Ge$_2$SiN$_4$ (space group Pm) by HSE06@PBE => theoretical E$_{gap}$ 4.4 eV
CuScTe$_2$ (space group R-3m) by PET-OMAD-S (machine-learned potential) (remark: without LO-TO splitting) => highest phonon wavenumber at q = 0 (without LO–TO splitting) 222 cm-1
TaVCN (space group R3m) by GGA-PBEsol => average DOS within approximately ±0.2 eV of the Fermi level 0.417 states/eV per atom, average Fermi velocity 4.746 10⁵ m/s
Mg$_5$S$_4$Te (space group I-4m2) by PET-OMat-S (machine-learned potential) => bulk modulus 49 GPa
Ge2BiSbTe5 (space group Cm) by r2SCAN meta-GGA => formation energy per atom -0.1 eV atom⁻¹
Cu2Ti3TeP6O24 (space group R3), -3% biaxial strain in the (0001) plane by GGA-PBEsol (remark: doubtful: the cell isn't fully relaxed) => volume 12 Å3/atom
Zr$_3$Ti$_4$N$_7$ (space group R3m), [0001] axis strained uniaxially by +1.5% by GGA-PBE => volume 11 Å3/atom
MnFeGa4O8 (space group F-43m), -3.6% uniaxial strain along [110], other dimensions held by GGA-PBEsol (remark: not the ground state) => theoretical E$_{gap}$ 0.0 eV
HfZrS4, sheet, +1% uniaxial strain in its plane, at right angles to a shortest lattice vector by GGA-PBE => in-plane strain perpendicular to the loading direction -0.177 %
In$_4$NAs$_3$ (space group Pmm2) by PET-MAD-S 1.6 (machine-learned potential) => volume 25 Å3/atom
cobalt chloride, two-dimensional structure by rVV10 => theoretical E$_{gap}$ 0.5 eV
cesium (space group Im-3m) by GGA-PBEsol => average DOS within approximately ±0.2 eV of the Fermi level 1.277 states/eV per atom, average Fermi velocity 5.303 10⁵ m/s, VRH shear modulus G 0.70 GPa, VRH-averaged elastic modulus E 1.90 GPa, C$_{11}$ 2.38 GPa, C$_{12}$ 1.96 GPa; vs expt.: shear modulus 0.64 GPa, Young's modulus 1.7 GPa (bcc, 300 K, annealed), C11 2.47 GPa (bcc, single crystal, 78 K), C12 2.06 GPa (cubic, single crystal, 78 K)
rock-salt yttrium arsenide (space group Fm-3m) by GGA-PBEsol => unit-cell parameter a 5.750 angstrom, crystallographic density D$_x$ 5.724 g/cm³, average nearest-neighbor distance ⟨d$_{NN}$⟩ 2.875 angstrom; vs expt.: a = 5.786 Å (NaCl type), density 5.59 g/cm³ (cubic)
zinc telluride (space group P6$_4$22) by DFT-LDA (remark: without LO-TO splitting) => highest phonon wavenumber at q = 0 (without LO–TO splitting) 208 cm-1; vs expt.: ZnTe (zinc blende, F-43m): highest zone-centre phonon 177 cm⁻¹ (single crystal, 300 K, off-resonance Raman)
MnFePd3Ni3 (space group P-4m2) by GGA-PBEsol => total magnetic moment per atom 1.2 μB per atom
antifluorite potassium oxide (space group Fm-3m) by PBE0 => theoretical direct band gap 4.078 eV
ZrMoN2 (space group R-3m), +3.6% shear strain between [11-20] and [0001] by GGA-PBE => average nearest-neighbor distance ⟨d$_{NN}$⟩ 2.194 angstrom, min. N–1NN distance 2.189 angstrom, longest N bond length in the first coordination shell 2.267 angstrom
WMoSe$_2$Te$_2$ (space group P3m1) by r2SCAN meta-GGA => theoretical direct band gap 1.097 eV
HfMoO5 (space group Pm), -1.5% uniaxial strain along [100] by GGA-PBE => orientationally averaged effective hole mass (harmonic average) 2.083 m_e, energy relative to the unstrained structure 1.351 meV/atom, applied uniaxial stress (σ > 0 for tension) -1.932 GPa
HfNb3O8 (space group Immm), +2.4% biaxial strain in the (010) plane by GGA-PBEsol => average DOS within approximately ±0.4 eV of the Fermi level 0.490 states/eV per atom
aluminum niobate (space group P-4m2) by AM05 (remark: doubtful) => orientationally averaged effective hole mass (harmonic average) 1.042 m_e
rock-salt NbC (space group Fm-3m), -4.5% biaxial strain in the (111) plane, other dimensions held by GGA-PBE => average DOS within approximately ±0.2 eV of the Fermi level 0.339 states/eV per atom, average Fermi velocity 8.482 10⁵ m/s, energy relative to the unstrained structure 113.6 meV/atom, average in-plane stress (tensile positive) -39.65 GPa
RhTe2 (space group Pnnm), +1% uniaxial strain along [010], other dimensions held by GGA-PBE (remark: doubtful: the average over energy may be far from the value at the Fermi level itself, and can even change the other way) => average DOS within approximately ±0.2 eV of the Fermi level 0.777 states/eV per atom
Mo2CrN3 (space group R32) by MACE-MPA-0 (machine-learned potential) (remark: without LO-TO splitting) => highest phonon wavenumber at q = 0 (without LO–TO splitting) 597 cm-1
In2GaAlO6 (space group P-6m2) by GGA-PBEsol => theoretical direct band gap 2.107 eV
Li2TaNbO6 (space group P4/mmm) by GGA-PBEsol => volume 12 Å3/atom
LiIr (space group P-6m2), applied [0001]–[11-20] shear of +6.75% by LDA (VWN) => average DOS within approximately ±0.2 eV of the Fermi level 0.631 states/eV per atom
Zn2SeTe (space group R3m), +1% uniaxial strain along [0001] by DFT-LDA => volume 25 Å3/atom
HfMoN$_2$ (space group P-3m1) by SevenNet-0 (machine-learned potential) (remark: without LO-TO splitting) => highest phonon wavenumber at q = 0 (without LO–TO splitting) 656 cm-1
Fe2Co4ZnSi (space group R-3m) by GGA-PBE (remark: doubtful: it includes the strain energy of another functional's geometry) => formation energy per atom -0.2 eV atom⁻¹
Ge$_4$SSe$_2$Te (space group Pm), [001] axis strained uniaxially by +1.5% by DFT-LDA => conduction-band effective mass 0.23 m_e
Ni$_4$GeSi (space group P-6m2), constrained to the Pt$_4$GeSi lattice by r2SCAN meta-GGA => theoretical E$_{gap}$ 0.0 eV